Computed values

Q: What does r²SCAN+rVV10 give for monoclinic aluminum selenide in Cc?
A: The calculated lowest direct bandgap is 2.53 eV.
Experimentally, it has a band gap of 3.1 eV.

Task: estimate the DFT (r2SCAN) result for orthorhombic GdY₃V₄O₁₆ in C222 (remark: the magnetic order is undecided).
Answer: largest atomic magnetic moment 6.88 μ_B, Js 0.25 T and E(lowest non-FM order) − E(FM) 0.0 meV per magnetic atom

Q: What does r²SCAN+rVV10, harmonic give for stannite Cu2CdSiTe4 in I-42m?
A: The r2SCAN-calculated lowest optical vibrational frequency at Γ (minus sign for imaginary modes) is 42 1/cm, the highest optical phonon frequency at the Gamma point calculated with r2SCAN without LO/TO splitting is 356 1/cm, the ω_min at cell-doubling q-points (r2SCAN, negative if imaginary) is 36 1/cm, the largest imaginary phonon frequency (r2SCAN, given as negative, 0 if none) is 0 1/cm, the highest lattice vibrational frequency from the r2SCAN meta-GGA is 363 1/cm and the r2SCAN phonon frequency averaged over all modes is 141 1/cm.

Task: estimate the DFT (r2SCAN) result for rhombohedral PrTiN₂ in R-3m.
Answer: elastic shear modulus 119.1 GPa and Young's modulus (Y) 298 GPa

Task: estimate the DFT (r2SCAN) result for tetragonal indium arsenate (0 0 1) in I4₁/a.
Answer: E_surf 0.65 J m⁻²

Q: What does DFT (r2SCAN) give for the (001) surface of NaIn8 in I4/mmm?
A: The E_surf is 0.38 J m⁻².

Q: What does DFT (r2SCAN) give for rhombohedral Ca₂MnIr₃ in R-3m?
A: The bulk modulus is 139 GPa.

Task: estimate the DFT (r2SCAN) result for orthorhombic Ca₂PF in Pmmn.
Answer: calculated bandgap 1.44 eV